{"compound": "indium (In)", "space_group": "I4/mmm", "method": "rev-vdW-DF2", "volume [Å³/atom]": 27.0, "observed": "volume = 25.49 Å³/atom (diffraction)"}
{"compound": "In2GaN2As", "space_group": "P3m1", "method": "optB86b-vdW", "volume [Å³/atom]": 18.0}
{"compound": "3R-molybdenum disulphide", "system": "under uniaxial strain of +1.6% in the [11-20] direction", "method": "PBE+D3(BJ)", "volume [Å³/atom]": 17.3, "observed": "unstrained MoS2 (R3m): volume = 17.61 Å³/atom (diffraction)"}
{"compound": "titanium (Ti)", "space_group": "Im-3m", "method": "PBE", "volume [Å³/atom]": 17.2, "observed": "volume = 17.68 Å³/atom (298 K, diffraction)"}